HSE06+D3 predicts that C$_8$H$_4$N$_2$Se$_2$ (space group P2$_1$/c) (with the lattice vectors of C$_8$H$_4$N$_2$S$_2$) has a calculated band gap of 3.64 eV.
HSE06 hybrid DFT gives the Zr-Zn-Bi compound Zr$_6$ZnBi$_2$ (space group P$\bar{6}$2m) a calculated band gap of 0.00 eV.
PBEsol+DMFT predicts that the molybdenum iridium nitride Mo$_3$IrN (space group Pm$\bar{3}$m) has a calculated band gap of 0.00 eV.
DFT-LDA gives Ta2MnAu9 (space group P4/mmm) a calculated band gap of 0.00 eV.
HSEsol gives Ca3GeO5 (space group P-43m) a calculated band gap of 3.93 eV.
DFT-LDA predicts that Sc5Ag4Al (space group P4/mmm) has a calculated band gap of 0.00 eV.
B3LYP predicts that Ba2TiSnO6 (space group Fm-3m) (-0.75% biaxial strain in the (001) plane) has a calculated band gap of 5.01 eV.
In the lab, unstrained LaBi2O4Cl (P21/c) shows a band gap of 2.79 eV (powder, optical absorption edge). HISS gives LaBi$_2$O$_4$Cl (space group P4/mmm) (+0.5% isotropic strain within the (001) plane) a calculated band gap of 2.58 eV.
HSE06 hybrid DFT gives Ta6IrRh (space group Pm-3) (on the lattice of Mo6IrRh) a calculated band gap of 0.00 eV.
Experimentally, SrCuSeF (P4/nmm) has an optical gap of 2.8 eV (at an unstated temperature, by optical transmission, on a film). HSE06 hybrid DFT gives SrCuSeF (space group P4/nmm) (-0.75% isotropic strain within the (001) plane) a calculated band gap of 2.54 eV.
In experiments on ZnO2 (Pa-3), the band gap is 4.5 eV (nanostructure, optical measurement). r2SCAN meta-GGA gives cubic ZnO$_2$ (under uniaxial strain of +1% in the [110] direction) a calculated band gap of 2.75 eV.
DFT (PBEsol) gives the Cr-Mn-Al compound CrMnAl$_2$ (space group P4/mmm) a calculated band gap of 0.00 eV.
PBE0-1/3 gives C$_4$H$_7$BrINTe$_2$ (space group Cc) (+2% [001] uniaxial strain, lateral dimensions fixed) (remark: doubtful: a control may not isolate what it is meant to, or may not be quite as described) a calculated band gap of 4.05 eV.
TASK gives the Ir-Cu-Zn-Ga compound IrCuZnGa (space group I$\bar{4}$m2) a calculated band gap of 0.00 eV.
HSE06 hybrid DFT predicts that the Mn-Fe-Pt-Ni compound Mn$_3$Fe$_3$Pt$_2$Ni$_2$ (space group P4mm) has a calculated band gap of 0.00 eV.
HSE06 hybrid DFT gives Zr$_6$Al$_2$PN (space group C2/m) a calculated band gap of 0.00 eV.